Simulation summary

DFT-PBEsol gives Sr3Ti2ZrO9 [P-3m1] a bulk modulus of 176 GPa. PET-MAD-S 1.6 (machine-learned potential) gives Ta2HfSi2C5 [P3m1] a bulk modulus of 199 GPa. PET-MAD-S 1.6+D3(BJ) (machine-learned potential) gives Bi2S2Se [R-3m] a bulk modulus of 36 GPa. DFT-PBEsol gives vanadium tantalum niobium nitride (V2TaNbN4) [P3m1] a bulk modulus of 245 GPa. PET-OMat-S (machine-learned potential) gives intermetallic ScTiAg4Al2 [P4/mmm] a bulk modulus of 102 GPa. DFT-PBEsol gives Ta2NbSi6 [C222] a bulk modulus of 194 GPa. DFT-PBEsol gives silver strontium cadmium chloride (Ag2SrCdCl6) [R3] a bulk modulus of 42 GPa. Measurements on Sr (Fm-3m) find a bulk modulus of 12.4 GPa (quoted experiment). DFT (LDA) predicts that hexagonal close-packed strontium has a bulk modulus of 13 GPa. PET-OMAD-S (machine-learned potential) predicts that GaIn2As2Sb [I-4m2] has a bulk modulus of 49 GPa. DFT-PBEsol predicts that Na2YScSe3S [Pm] has a bulk modulus of 45 GPa. MACE-MPA-0 (machine-learned potential) predicts that intermetallic BaZnInGa2 [Imm2] has a bulk modulus of 41 GPa. PET-MAD-S 1.6 (machine-learned potential) predicts that ScGa4N5 [I4/m] has a bulk modulus of 239 GPa. MACE-MPA-0 (machine-learned potential) predicts that intermetallic SrZn3Ga [I4mm] has a bulk modulus of 47 GPa. DFT-PBEsol predicts that zinc silicon nitride [R3m] has a bulk modulus of 185 GPa. HISS+SOC gives cesium copper carbide (CsCuC2) [P4/mmm] a bulk modulus of 28 GPa. DFT-PBEsol predicts that Y4Zr2CN5 [C2/m] has a bulk modulus of 191 GPa.